Calculations on NiCuNaF6 (R3) with DFT-r2SCAN yield a site magnetic moment (max.) of 1.42 Bohr magnetons, a magnetization of 0.00 T and an E(lowest non-FM order) − E(FM) of -240.9 meV per magnetic atom. With DFT-PBE, we obtain for NaInI4 (sodium tetraiodoindate) (I-4) a mean atomic volume of 54 A^3/atom. As measured, NaInI4 (P21/c) has a volume of 42.34 Å³/atom (diffraction). With r²SCAN+U, we obtain for V4Cs2O11 (C2/m) (spin polarisation off) a calculated direct band gap of 2.91 eV. Calculations on PdTh2O5 (C2/m) with DFT-HSE06 yield a calculated direct band gap of 2.71 eV.